Simulation summary

HSE06 predicts that the (10-10) surface plane of Mo₂CoNi₂Si₄ in P-3m1 (6.5-Å-thick slab) has a calculated band-gap energy of 0.0 eV.
HSE06 predicts that the (001) surface plane of IrBiP in P2₁/c (11.7-Å-thick slab) has a calculated band-gap energy of 0.0 eV.
HSE06 gives a 2D sheet of InTaOBr₄ in C2 (4 monolayers) a calculated band-gap energy of 1.5 eV.
HSE06 predicts that HgZn₄S₃Te₂ in R3m has a calculated band-gap energy of 1.0 eV.
N12 predicts that the (001) surface plane of Sc₂Se₃ in Fddd (11.4-Å-thick slab) has a calculated band-gap energy of 1.1 eV. Experimentally, bulk Sc2Se3 (Fddd) has a band gap of 2.13 eV.
HISS gives a sheet of ZrSnTe4 in P2/m (2 layers) a calculated band-gap energy of 0.0 eV.
HSE06 gives the (110) surface plane of Pd₃Te₂ in Cmcm (7.4-Å-thick slab) a calculated band-gap energy of 0.0 eV.
LC-ωPBE predicts that MgCd₃Zn₂Te₄S₂ in Cm has a calculated band-gap energy of 6.7 eV.
LDA gives WAlO₄ in Cmmm a calculated band-gap energy of 0.0 eV.
HSE06 gives Ag₃Hg₂In₃Se₈ in P-4 a calculated band-gap energy of 0.6 eV.
BLYP gives Y3Zn2Ga in C2/m a calculated band-gap energy of 0.0 eV.
r2SCAN+D3(BJ) predicts that CuCd₂InSe₄ in Cm has a calculated band-gap energy of 0.0 eV. When CuCd2InSe4 (alloy, F-43m) is measured, the band gap is 1.05 eV.
HSE06 predicts that the (100) surface plane of ThZn₄ in I4/mmm (4.2-Å-thick slab) has a calculated band-gap energy of 0.0 eV.
HSEsol predicts that the (110) surface of AmP in Fm-3m (8.0 Å film) has a calculated band-gap energy of 0.0 eV.
HSE06 gives the (110) surface plane of Ni₄CuAl₅ in P4/mmm (8.2-Å-thick slab) a calculated band-gap energy of 0.0 eV.
HSE06 predicts that the (110) surface of TiAu2Cu in P4/mmm (4.2 Å film) has a calculated band-gap energy of 0.0 eV.
HSE06 gives Si₂Te in Cmcm a calculated band-gap energy of 0.0 eV.
HSEsol predicts that the (110) surface of Nb6CP2 in C2/m (9.5 Å film) has a calculated band-gap energy of 0.0 eV.
PBEsol predicts that Ti₂RuFe₂IrZn₂ in P-4m2 has a calculated band-gap energy of 0.0 eV.
r2SCAN+D3(BJ) predicts that GeS in Imma has a calculated band-gap energy of 0.2 eV. Experiment gives GeS (Pnma) a band gap of 1.59 eV (single crystal, room-temperature absorption).
HSE06 predicts that Ge₆Sn₃SiC₆ in Pm has a calculated band-gap energy of 0.5 eV.
GAM predicts that the (001) surface of Y2Zr2N3 in C2/m (5.5 Å film) has a calculated band-gap energy of 0.0 eV.
PBEsol predicts that the (100) surface plane of CaCo₂P₂ in P4/nmm (3.8-Å-thick slab) has a calculated band-gap energy of 0.0 eV.
PBEsol gives the (001) surface plane of Ti₅Ru₆As in Immm (12.9-Å-thick slab) a calculated band-gap energy of 0.0 eV.
r2SCAN+D3(BJ) gives Zr2SiAsTe2 in P-4m2 a calculated band-gap energy of 0.0 eV.
HSE06+D3 predicts that a 2D sheet of Sn₃S₄Se₂ in R3 (2 monolayers) has a calculated band-gap energy of 1.9 eV.
HSE06 gives Zn₃Se₂Te in Cc a calculated band-gap energy of 2.1 eV.
vdW-DF3-opt1 predicts that a 2D sheet of Li₂TeCl₆ in P-31m (2 monolayers) has a calculated band-gap energy of 2.9 eV.
BEEF-vdW predicts that Ba₂CaTi₃F₁₈ in Immm has a calculated band-gap energy of 4.5 eV.
HSE06 gives the (10-10) surface of WRh5 in P-62m (4.1 Å film) a calculated band-gap energy of 0.0 eV.
HSEsol gives the (001) surface plane of CaLaCuTe₃ in P2₁/m (9.6-Å-thick slab) a calculated band-gap energy of 1.5 eV.
PBEsol+SOC predicts that the (001) surface plane of NdP₅ in P2₁/m (10.4-Å-thick slab) (remark: doubtful: the result may owe much to the strain of another method's geometry) has a calculated band-gap energy of 0.0 eV.